Simulation summary

| compound | space group | system | expt. | functional | refractive index n at 589 nm with electron-hole interaction |
|---|---|---|---|---|---|
| davemaoite (CaSiO₃) | Pm-3m | +4.5% biaxial strain in the (110) plane | unstrained CaSiO3 (phase not stated): refractive index 1.63 (powder) | HSE06+BSE | 1.968 |
| trigonal ordered Ga₀.₂₅Al₀.₇₅N | P3m1 | +0.75% uniaxial strain along [0001] | - | HSE06+BSE | 2.234 |
| orthorhombic SrTa₂O₆ | Pbam | - | - | HSE06+BSE | 2.222 |
| Mg6GeO8 | Fm-3m | - | - | HSE06+BSE | 1.821 |
| cubic Mg₂GeO₄ | Fd-3m | +2% biaxial strain in the (001) plane | unstrained Mg2GeO4 (Fd-3m): refractive index 1.769 (powder, at 589 nm, grain immersion in white light) | HSE06+BSE | 1.855 |
| spinel ZnGa₂O₄ | Fd-3m | - | refractive index 2.074 (spinel, single crystal, at 300 nm, ellipsometry) | HSE06+BSE | 2.022 |
| monoclinic KAgCdS₂ | P2/c | - | - | HSE06+BSE | 2.485 |
| tetragonal BaTa₂O₆ | P4/mmm | - | - | HSE06+BSE | 2.347 |
| monoclinic CdAlSiN₃ | P2₁ | +3% biaxial strain in the (100) plane, other dimensions held | - | HSE06+BSE | 2.344 |
| orthorhombic SrPbSn₂O₆ | Imm2 | - | - | HSE06+BSE | 2.340 |
| tetragonal ordered Sc₀.₅In₀.₅N | P-4m2 | +1.5% uniaxial strain along [001], other dimensions held | - | HSE06+BSE | 2.840 |
| tetragonal SrSiN₂ | I-42d | on the lattice of SrGeN2 | - | HSE06+BSE | 2.406 |